We ran DFT (r2SCAN) on Mg4LaAl3 (space group P4/mmm) and found that its density of states within about 0.2 eV of the Fermi energy is 0.362 states/eV per atom, its polycrystalline shear modulus in the Voigt-Reuss-Hill approximation is 31.97 GPa, its isotropic Young's modulus in the Voigt–Reuss–Hill (VRH) scheme is 78.94 GPa, its elastic constant C11 is 86.79 GPa, its elastic constant C12 is 30.37 GPa and its elastic constant C13 is 30.80 GPa. When monoclinic Au2Ga2S3Te (space group C2) is calculated with DFT (r2SCAN) (remark: without LO-TO splitting), the highest-frequency Γ mode without LO–TO splitting is 344 1/cm. We ran DFT (r2SCAN) on hexagonal Pt2Ge (space group P63/mmc) and found that its density of states within about 0.2 eV of the Fermi energy is 0.442 states/eV per atom. When orthorhombic Ni2Se (space group Cmcm) is calculated with PBEsol+DMFT, the largest screened d-shell local moment in the paramagnetic phase is 0.167 μB, the max. instantaneous d moment is 1.038 μB and the quasiparticle mass enhancement 1/Z is 1.574. When orthorhombic CSe2 (space group Cmce) is calculated with r²SCAN+D3(BJ), the volume per atom is 28.9 Å³ per atom. We ran rVV10 on α-KrF2 and found that its volume per atom is 18.3 Å³ per atom. We ran DFT-LDA on monoclinic IrPt2PdSi4 (space group Pm) (biaxially strained by +2% in the (010) plane, cell otherwise fixed) and found that its density of states within about 0.2 eV of the Fermi energy is 0.231 states/eV per atom, its energy relative to the unstrained structure is 15.58 meV/atom and its mean biaxial stress (tension positive) is 8.120 GPa. When cubic TiS2 (space group Pa-3) is calculated with r²SCAN+D3(BJ), the bulk modulus K is 115 GPa. Experiment gives TiS2 (P-3m1) a bulk modulus of 45.9 GPa. We ran TPSS on cubic perovskite SrNbO3 (space group Pm-3m) (+2% biaxial strain in the (001) plane, other dimensions held) and found that its density of states within about 0.2 eV of the Fermi energy is 0.256 states/eV per atom. When triclinic SnC2N2O2 (space group P-1) is calculated with DD-r²SCANH, the calculated band gap is 5.22 eV. When GeTe (space group I4/mmm) is calculated with DFT-LDA, the volume per atom is 25.4 Å³ per atom. In the lab, GeTe (Fm-3m) shows a volume of 27.16 Å³/atom (diffraction). We ran DFT (PBEsol) on orthorhombic SrIrNi (space group Imma) ([100] axis strained uniaxially by -1.6%) and found that its calculated band gap is 0.00 eV. We ran DFT (PBEsol) on tetragonal Mg4Pd3In (space group P4/mmm) and found that its formation energy per atom is -0.55 eV per atom. We ran DFT (PBEsol) on Mg3NbN3 (space group Cmcm) and found that its crystallographic density Dx is 3.813 g/cm³, its average nearest-neighbor distance is 2.026 Å, its cell parameter a is 7.879 Å, its b-axis lattice constant is 10.29 Å, its unit-cell edge length c is 4.467 Å and its average distance from the Mg site to its first coordination shell is 2.213 Å. When NaNbWO6 (space group P-421m) (-1% biaxial strain in the (001) plane) is calculated with DFT (PBEsol), the hole eff. mass (directional harmonic avg.) is 3.135 m₀, the energy relative to the unstrained structure is 2.221 meV/atom and the mean biaxial stress (tension positive) is -2.712 GPa. We ran DFT (PBEsol) on WV2O6 (space group P42/mnm) (-1.5% uniaxial strain along [100]) and found that its net magnetization is 0.40 μB per atom. When hexagonal Ti5Ge3Se (space group P63/mcm) is calculated with MACE-MPA-0 (machine-learned potential) (remark: without LO-TO splitting), the highest-frequency Γ mode without LO–TO splitting is 355 1/cm. When rhombohedral GeCl3 (space group R-3) (P = 4 GPa) is calculated with HSE06+D3, the dilatation ΔV/V is -25.17 %. We ran mTASK on orthorhombic KNbO3 (space group Amm2) (P = 10 GPa) and found that its effective mass of electrons is 0.46 m₀. We ran rSCAN on cubic BiTe (space group Fm-3m) and found that its mean Fermi velocity ⟨vF⟩ is 11.95 10⁵ m/s. We ran DFT-LDA on trigonal Zn3Hg3Se5Te (space group P3m1) and found that its formation energy per atom is -0.30 eV per atom. We ran DFT (r2SCAN) on LiNbO3-type LiTaO3 (under +3.38% shear between [0001] and [11-20]) and found that its effective mass of electrons is 0.94 m₀. When trigonal Sn2Re2Se5Te3 (space group P3m1) is calculated with r²SCAN+rVV10, the density of states within about 0.4 eV of the Fermi energy is 0.531 states/eV per atom. We ran DFT-LDA on Sr2Ca4SeTe5 (space group C2/m) (+2% uniaxial strain along [010]) and found that its calculated band gap is 1.66 eV. When orthorhombic ordered VS0.5Se1.5 (space group Pmm2) is calculated with vdW-DF-C09 (remark: doubtful: it includes the strain energy of another functional's geometry), the formation energy per atom is -0.87 eV per atom. We ran AM05 on antifluorite Mg2C ([111] axis strained uniaxially by -1%) and found that its calculated minimum direct band gap is 1.523 eV. We ran DFT (PBEsol) on monoclinic Sc3Au2Zn2Ge2 (space group Cm) (remark: without LO-TO splitting) and found that its highest-frequency Γ mode without LO–TO splitting is 246 1/cm. When trigonal ordered Ga0.75Al0.25N (space group P3m1) ([0001] axis strained uniaxially by -0.8%) is calculated with GFN1-xTB (tight binding), the energy relative to the unstrained structure is 0.440 meV/atom and the applied uniaxial stress (σ > 0 for tension) is -1.401 GPa. When tetragonal LiAgSnN2 (space group P-4m2) is calculated with DFT-LDA (remark: doubtful: it includes the strain energy of another functional's geometry), the formation energy per atom is 0.14 eV per atom. We ran DFT-LDA on monoclinic ordered WSe1.25S0.75 (space group Cm) and found that its calculated minimum direct band gap is 1.341 eV. When tetragonal Nb3Si2 (space group P4/mbm) is calculated with vdW-DF3-opt1 (remark: doubtful: the average over energy may be far from the value at the Fermi level itself, and can even change the other way), the density of states within about 0.2 eV of the Fermi energy is 0.697 states/eV per atom. When NaHgSe (space group C2/m) is calculated with DFT (PBEsol), the calculated minimum direct band gap is 1.191 eV.